Y2PbTe [P4/mmm] | r²SCAN+rVV10 | atomic volume 29.9 Å^3/atom
PbLa2Se4 [I-42d] | r²SCAN+rVV10 | atomic volume 27.0 Å^3/atom
Mn3Ga2O8 [C2/m] | r²SCAN+U | atomic volume 10.9 Å^3/atom
NbNiAs2 [Pnma] | DFT (r2SCAN) | atomic volume 15.4 Å^3/atom; vs experiment: volume 15.42 Å³/atom (diffraction)
Mn3Co [Cmcm] | DFT (r2SCAN) | atomic volume 12.9 Å^3/atom
chalcopyrite ZnGeAs2 [I-42d] | DFT (r2SCAN) | atomic volume 22.5 Å^3/atom; vs experiment: volume 22.40 Å³/atom (diffraction)
UMoO5 [Pcca] | r²SCAN+U | atomic volume 14.0 Å^3/atom; vs experiment: volume 13.80 Å³/atom (293 K, diffraction)
KMn3O6 [C2/c] | r²SCAN+U | atomic volume 14.2 Å^3/atom
La3Ir [Pnma] | DFT (r2SCAN) | atomic volume 31.8 Å^3/atom
Y3Cu2Ga9 [Immm] | DFT (r2SCAN) | atomic volume 17.8 Å^3/atom
RbLiZn2O3 [P42/mnm] | DFT (r2SCAN) | atomic volume 13.0 Å^3/atom; vs experiment: volume 13.08 Å³/atom (diffraction)
Ba2PdSn3 [P6/mmm] | DFT (r2SCAN) | atomic volume 32.9 Å^3/atom